Within DFT (r2SCAN), Rb2MgFeF6 in I4/mmm is found to have a formation energy of -3.11 eV/atom.

Within DFT (r2SCAN), Re7Lu3B2 in No. 166 is found to have a volume of 15.8 Å³/atom.

Within DFT (r2SCAN), TiMg2F6 in No. 136 is found to have a volume of 11.6 Å³/atom.

In3YCl6 in No. 148 was studied in r²SCAN+rVV10, where its volume equals 31.8 Å³/atom.

Within DFT (r2SCAN), TaTiRbO5 in No. 11 is found to have a density of 5.24 g/cm³, an energy above competing phases of 15 meV/atom and a cohesive energy of 6.49 eV/atom.

Within DFT (r2SCAN), LaIrBeH in P4/nmm is found to have a volume of 15.6 Å³/atom.

Within hybrid DFT (HSE06), PdSeS in No. 29 is found to have a calculated band gap of 0.45 eV. In experiments on PdSeS (alloy, Pbca), the band gap is 0.65 eV.

hexagonal cesium nickel trifluoride in No. 194 was studied in r²SCAN+rVV10, where its shear modulus equals 14 GPa and its Young's modulus equals 36 GPa.

Within r²SCAN+rVV10, InTlI2 in No. 51 is found to have a density of 6.40 g/cm³, an energy above competing phases of 5 meV/atom and a cohesive energy of 2.59 eV/atom.

Within DFT (r2SCAN), PdW6Ta10Se2 in No. 139 is found to have a formation energy of -0.23 eV/atom.

Within DFT (r2SCAN), Cu2Ca in No. 191 is found to have a density of 4.79 g/cm³, an energy above competing phases of 41 meV/atom, a cohesive energy of 3.36 eV/atom and a states at Fermi level of 0.39 per eV per atom.

Within hybrid DFT (HSE06), BaHI (barium hydride iodide) in No. 129 is found to have a calculated band gap of 3.58 eV.

Pd4Te3 in No. 166 was studied in r²SCAN+rVV10, where its density equals 9.40 g/cm³, its energy above competing phases equals 81 meV/atom, its cohesive energy equals 3.92 eV/atom and its states at Fermi level equals 0.61 per eV per atom.

Bi3Mg4K in No. 63 was studied in DFT (PBE), where its formation energy equals -0.34 eV/atom.

Within DFT (r2SCAN), ordered Mn2Sb0.5As0.5 in No. 99 is found to have a volume of 17.4 Å³/atom.

TaO2F (tantalum dioxide fluoride) in No. 123 was studied in DFT (r2SCAN), where its magnetic moment equals 0.00 μB/atom.

Within DFT (r2SCAN), SnRhSm in No. 189 is found to have a formation energy of -0.94 eV/atom.

ordered ThSe1.5S0.5 in No. 4 was studied in r²SCAN+rVV10, where its density equals 7.14 g/cm³, its energy above competing phases equals 80 meV/atom and its cohesive energy equals 6.04 eV/atom.

Within r²SCANh, SrZn2P2 in P-3m1 is found to have a calculated band gap of 1.57 eV. In experiments on SrZn2P2 (P-3m1), the optical gap is 1.7 eV (an indirect gap, at an unstated temperature, from a diffuse-reflectance Tauc plot, on a powder).

PbLuLi in No. 189 was studied in DFT (r2SCAN), where its shear modulus equals 39.8 GPa and its Young's modulus equals 96 GPa.

CsCr5Te8 in C2/m was studied in DFT (r2SCAN), where its density equals 5.94 g/cm³, its cohesive energy equals 3.18 eV/atom and its states at Fermi level equals 0.19 per eV per atom.

Sr4Co4O11 in R-3m was studied in r²SCAN+U, where its magnetic moment equals 0.31 μB/atom.

Within r²SCAN+rVV10, HgMgBaAs2 in No. 119 is found to have a Debye mean of the sound speeds of 1.99 km/s, a highest sound speed in any direction of 4.06 km/s, a lowest sound speed in any direction of 1.38 km/s, an acoustic impedance of a polycrystal of 22.9 MRayl and a least lattice thermal conductivity at 300 K by Cahill's model of 0.44 W/(m K).

RhKTe2 in No. 166 was studied in DFT (r2SCAN), where its formation energy equals -0.74 eV/atom.

Within r²SCAN+rVV10, Y2Lu3P4 in No. 166 is found to have a formation energy of -1.60 eV/atom.

Rb3AgTe2 in Ibam was studied in DFT (PBE), where its volume equals 49.5 Å³/atom.

Ca2Co2GaSi3 in Amm2 was studied in DFT (r2SCAN), where its volume equals 16.9 Å³/atom.

RhAs2O6 in No. 12 was studied in DFT (r2SCAN), where its density equals 6.25 g/cm³, its energy above competing phases equals 59 meV/atom and its cohesive energy equals 4.23 eV/atom.

Within DFT (r2SCAN), α-Sr2CrO4 in I4/mmm is found to have a volume of 12.8 Å³/atom. Measurements on Sr2CrO4 (Pna21) find a volume of 14.80 Å³/atom (diffraction).

Within DFT (PBE), Cr5BaSe8 in No. 12 is found to have a density of 5.79 g/cm³, an energy above competing phases of 25 meV/atom, a cohesive energy of 3.82 eV/atom and a states at Fermi level of 0.54 per eV per atom.

SnAuAc in No. 216 was studied in DFT (r2SCAN), where its formation energy equals -0.88 eV/atom.

Within DFT (r2SCAN), ZnCuSc in No. 38 is found to have a shear modulus of 55 GPa and a Young's modulus of 141 GPa.